Simulation summary

| formula | space group | case | method | remark | result | expt. |
|---|---|---|---|---|---|---|
| In₆Al | C2/m, monoclinic | neutral H interstitial (Hᵢ), aluminum-rich, 35 atoms/cell | PBE | - | E_form 0.93 eV | - |
| wolframite InTaO4 | P2/c | - | PBE | - | length of lattice vector a 4.887 Å; b-axis length 5.881 Å; unit-cell edge length c 5.226 Å | a = 4.832 Å (powder XRD, on the paper's own axes) |
| ordered TiPtGe₀.₅Si₀.₅ | R3m, rhombohedral | (11-20) facet, 8.3-Å-thick slab | PBEsol | doubtful: the gap is so narrow that the bands may be crossed or inverted | theoretical min. direct gap 0.094 eV | - |
| ordered Ba₀.₇₅Sr₀.₂₅Pb | Cm, monoclinic | - | PET-OMat-S (machine-learned potential) | - | polycrystalline shear wave velocity 1.357 km/s; ΘD (elastic) 129.8 K | - |
| ScAuGe | P6₃mc, hexagonal | (10-10) facet, 11.2-Å-thick slab | r2SCAN | - | theoretical electronic band gap 0.00 eV | - |
| Hf₂Ti₂CN₃ | R-3m, rhombohedral | neutral antisite Ti on the Hf sublattice (Ti_Hf), supercell size: 32 atoms, reference: pure elements | rSCAN | doubtful: it includes the strain energy of another functional's geometry | E_form -0.02 eV | - |
| TaPtAs₂Br₂ | Pm, monoclinic | 2D form, 1 ML | PBE+D3(BJ) | doubtful | vacuum work function 4.92 eV | - |
| Cr₃Si (trichromium silicide) | Fm-3m, cubic | (110) facet, 8.0-Å-thick slab | PBEsol | doubtful | nearest-neighbor distance averaged over all atoms 2.386 Å; film thickness t from the outermost nuclear positions 6.218 Å; minimum nearest-neighbour distance 2.296 Å | - |
| Ga2AsI | Cm | - | rVV10 | - | enthalpy of formation -0.29 eV per atom | - |
| ZrTa₂Ga₉ | C2/m, monoclinic | - | SCAN | - | near-Fermi-level density of states (DOS, window half-width ≈ 0.4 eV) 0.195 states/eV per atom | - |
| Li₂GaPTe | P4/mmm, tetragonal | substitutional Ge impurity at the P site (Ge_P), 1 in every 5 substituted | PBE | doubtful | energy of substitution 1.06 eV | - |
| MnCo₂Pd | P4mm, tetragonal | (110) facet, 5.8-Å-thick slab | PBE | - | nearest-neighbor distance averaged over all atoms 2.461 Å; film thickness t from the outermost nuclear positions 4.179 Å; minimum nearest-neighbour distance 2.299 Å | - |